Calculated properties

[DFT-PBE] InAlAsSb in R3m, using the InGaAsSb cell parameters: bulk modulus = 49 GPa
[PET-OMat-S (machine-learned potential)] InCoTeSe in P3m1: bulk modulus = 32 GPa
[MACE-MPA-0 (machine-learned potential)] NiAl2B6 in C2/m: bulk modulus = 224 GPa
[PET-OMat-S+D3(BJ) (machine-learned potential)] MgS in F-43m: bulk modulus = 60 GPa; vs experimental value: MgS (Fm-3m): bulk modulus = 78.9 GPa (powder, high-pressure equation of state)
[SevenNet-0 (machine-learned potential)] Hf2CN in P4/mmm: bulk modulus = 256 GPa
[PET-OMAD-S (machine-learned potential)] MgO in Pm-3n: bulk modulus = 97 GPa; vs experimental value: MgO (Fm-3m): bulk modulus = 162.8 GPa (single crystal, adiabatic, ultrasonic)
[WC] BaSrHf2O6 in Fm-3m: bulk modulus = 176 GPa
[DFT (LDA)] In2AlP3 in P3m1, using the In2AlAs3 cell parameters: bulk modulus = 46 GPa
[Tersoff (force field)] SiGe in Imm2: bulk modulus = 86 GPa
[DFT-PBEsol] ordered In0.5Ga0.5As in P3m1: bulk modulus = 60 GPa
[RPBE] zinc-blende cadmium(II) selenide in F-43m: bulk modulus = 39 GPa; vs experimental value: CdSe (wurtzite, P63mc): bulk modulus = 53 GPa
[DFT-PBE] IrCo2Al in P4/mmm: bulk modulus = 200 GPa
[MACE-MPA-0 (machine-learned potential)] BiFe2AlO6 in R3: bulk modulus = 155 GPa
[DFT (LDA)] zinc monoselenide in P6_3mc, using the ZnS cell parameters: bulk modulus = 136 GPa; vs experimental value: unstrained ZnSe (zincblende, F-43m): bulk modulus = 62 GPa (ultrasonic)
[PET-OMat-S (machine-learned potential)] RuV2NbO8 in Cm: bulk modulus = 154 GPa
[PET-OMat-S (machine-learned potential)] elemental chromium in Im-3m: bulk modulus = 204 GPa; vs experimental value: bulk modulus = 160 GPa (bcc)